At the r²SCAN level, orthorhombic La-Ta-Fe-Sn compound LaTaFeSn₂ (space group Cmmm) (periodic 2/2 multilayer) shows a mean separation ⟨d⟩ between iron and its 8 closest neighbors of 2.879 Å. At the SOGGA11-X level, tetragonal Ca₂ZrSiO₆ (space group P4/mmm) (periodic 2/2 multilayer) shows an atomic volume of 12 A^3/atom. According to GGA-PBEsol, AgBi (space group Pmma) has an atomic volume of 24 A^3/atom. According to PET-MAD-S 1.6 (machine-learned potential), AgAu6In (space group P-6m2) has an elastic modulus C44 of 20.16 GPa, a maximum zone-centre phonon frequency ω_max of the modelled cell of 132.8 1/cm, a νH of 0.402, a longitudinal sound velocity vl (polycrystalline) of 2.905 km/s, a speed of sound (shear waves, polycrystal) of 1.176 km/s and an elastic Debye temperature θD of 150.7 K. According to DFT-LDA, tetragonal AgCuCdSnSe₄ (space group I4̄) has an enthalpy of formation of -0.3 eV atom⁻¹. At the PBEsol+DMFT level, monoclinic sodium zinc iron fluoride (Na₂ZnFeF₆) (space group C2/m) (periodic 1/1 multilayer) shows a maximum dynamically screened moment of a d shell in the paramagnetic state of 3.917 μ_B and a largest instantaneous d-electron local moment of 3.927 μ_B. According to r²SCAN, orthorhombic Co-Pt-Cu-Ni compound Co₄Pt₂Cu₃Ni₃ (space group Pmc2₁) (periodic 2/2 multilayer) has a near-Fermi-level density of states (DOS, window half-width ≈ 0.4 eV) of 0.877 states/eV per atom, a spin polarization ratio near the Fermi energy of -64.94 % and a maximum site-projected spin moment of 2.005 μ_B. At the r²SCAN level, orthorhombic Co-Ni-Cu compound CoNiCu₂ (space group Imm2) shows a magnetic moment of 0.6 Bohr magnetons per atom. According to MACE-MPA-0 (machine-learned potential), tetragonal ordered Pd₂AgZn₀.₅Hg₀.₅ (space group P4/mmm) (periodic 1/1 multilayer) has a K0 of 116 GPa. At the PET-OMat-S (machine-learned potential) level, CrFePt6 (space group P4/mmm) (1 + 1 superlattice) shows a K0 of 184 GPa. According to PET-OMat-S (machine-learned potential), Fe2Pt3Ni (space group P4/mmm) has a K0 of 172 GPa. At the GGA-PBEsol level, tetragonal Cr-Fe-Co-Ru compound CrFeCoRu (space group I4̄m2) (periodic 3/3 multilayer) (remark: doubtful) shows a calculated band-gap energy of 0.0 eV. Experimentally, Au2Ga (Cmc21) has a volume of 16.81 Å³/atom (diffraction). At the r²SCAN level, orthorhombic Au-Ga compound Au₂Ga (space group Pnma) (remark: doubtful: the cells may differ in a second way, such as a distortion that only some of them made, so their differences needn't come from the stated change) shows an atomic volume of 18 A^3/atom. At the r²SCAN level, monoclinic Y₂Hf₄C₃N₃ (space group P2/m) (periodic 1/1 multilayer) shows a density ρ of 10.36 g/cm³, an average nearest-neighbour interatomic distance of 2.303 Å, an a-axis lattice constant of 5.721 Å, a unit-cell parameter b of 3.308 Å, a c-axis lattice parameter of 8.215 Å and a β (conventional cell) of 90.10 degrees. According to r²SCAN, orthorhombic Ru-Bi compound RuBi (space group Pnma) has a near-Fermi-level density of states (DOS, window half-width ≈ 0.4 eV) of 0.861 states/eV per atom. At the PBEsol0 level, trigonal NaCuMnTeSe (space group P3m1) (periodic 1/1 multilayer) shows a maximum site-projected spin moment of 4.470 μ_B. According to r²SCAN, tetragonal copper aluminum bromide (CuAlBr₄) (space group I4̄) has an enthalpy of formation of -1.1 eV atom⁻¹. According to GGA-PBEsol, trigonal PdPt₂NiSiGe (space group P3m1) (periodic 2/2 multilayer) has a near-Fermi-level density of states (DOS, window half-width ≈ 0.4 eV) of 0.339 states/eV per atom. Measurements on SnSe2 (phase not stated) find a band gap of 1.0 eV (single crystal, indirect, forbidden transitions, optical absorption). According to GGA-PBEsol, tetragonal tin selenide (SnSe₂) (space group I4̄2d) has a calculated band-gap energy of 1.0 eV. At the r²SCAN level, tetragonal Li-Ag compound Li₄Ag (space group I4/m) (remark: doubtful) shows an a-axis lattice constant of 6.383 Å, a c-axis lattice parameter of 4.152 Å and a mean separation ⟨d⟩ between lithium and its 12 closest neighbors of 2.888 Å. Measurements on ScN (Fm-3m) find a formation enthalpy of -75 kcal/mol (298 K). At the r²SCAN level, rocksalt ScN shows an enthalpy of formation of -2.2 eV atom⁻¹. At the r2SCAN+SOC level, trigonal ordered Hf₂OsAl₁.₅In₁.₅ (space group P3̄m1) (periodic 2/2 multilayer) shows an atomic volume of 18 A^3/atom. At the r²SCAN level, orthorhombic Zr-Ti-Ag compound Zr₂Ti₂Ag (space group Cmme) (periodic 2/2 multilayer) shows an atomic volume of 20 A^3/atom. At the r²SCAN level, tetragonal LiHg₂InSe₂S₂ (space group P4̄) (periodic 2/2 multilayer) shows an average electron effective mass of 0.14 mₑ. According to DD-RSH-CAM, tetragonal ordered K₀.₅Na₀.₅NbO₃ (space group P4mm) (periodic 2/2 multilayer) has a median photon energy hν for optical transitions of 8.829 eV. According to HSE12+SOC, orthorhombic barium silver iridium sulfide (Ba₂AgIrS₄) (space group Amm2) (periodic 2/2 multilayer) has a calculated band-gap energy of 0.0 eV. At the HSE level, trigonal nickel iridium silicide (NiIr₂Si₂) (space group P3̄m1) shows an atomic volume of 13 A^3/atom. According to PBEsol+DMFT, orthorhombic ordered Mo₀.₅W₀.₅Ge₂ (space group Cmmm) (periodic 1/1 multilayer) has a maximum dynamically screened moment of a d shell in the paramagnetic state of 0.051 μ_B, a largest instantaneous d-electron local moment of 1.709 μ_B and an effective mass enhancement of 1.041. Measurements on ZnGeAs2 (I-42d) find a formation enthalpy of -73.2 kJ/mol. At the GGA-PBEsol level, chalcopyrite ZnGeAs₂ shows an enthalpy of formation of -0.1 eV atom⁻¹. At the HSEsol level, hexagonal potassium aluminum oxide (KAlO₂) (space group P6₃/mmc) shows a calculated band-gap energy of 6.2 eV. At the PET-MAD-S 1.6 (machine-learned potential) level, tetragonal BGe₂As (space group I4̄2d) shows a Voigt–Reuss–Hill shear modulus of 58.96 GPa, a Hill Young's modulus EH of 145.0 GPa, an elastic modulus C11 of 149.2 GPa, an elastic modulus C12 of 58.92 GPa, an elastic modulus C13 of 60.41 GPa and an elastic modulus C33 of 146.4 GPa. According to r²SCAN, orthorhombic VWBC (space group Pmm2) (periodic 2/2 multilayer) has a mean separation ⟨d⟩ between boron and its 6 closest neighbors of 2.083 Å.